SrMnGe (P4/nmm): calculated and measured properties

### Lattice constant a
| source | value | notes |
|---|---|---|
| PBEsol | 3.972 Å | calculated |
| lab | 4.381 Å | powder, neutron diffraction at low temperature |
| lab | 4.398 Å | diffraction |

### Lattice constant c
| source | value | notes |
|---|---|---|
| PBEsol | 9.024 Å | calculated |
| lab | 7.52 Å | diffraction |

### Volume
| source | value | notes |
|---|---|---|
| PET-OMat-S (machine-learned potential) | 24.36 Å³/atom | calculated |
| PBE | 23.82 Å³/atom | calculated |
| LDA | 22.71 Å³/atom | calculated |
| r2SCAN | 24.1 Å³/atom | calculated |
| SevenNet-0 (machine-learned potential) | 26.87 Å³/atom | calculated |
| r2SCAN+rVV10 | 23.72 Å³/atom | calculated |
| PBEsol | 23.75 Å³/atom | calculated |
| lab | 24.24 Å³/atom | diffraction |
| lab | 24.26 Å³/atom | diffraction |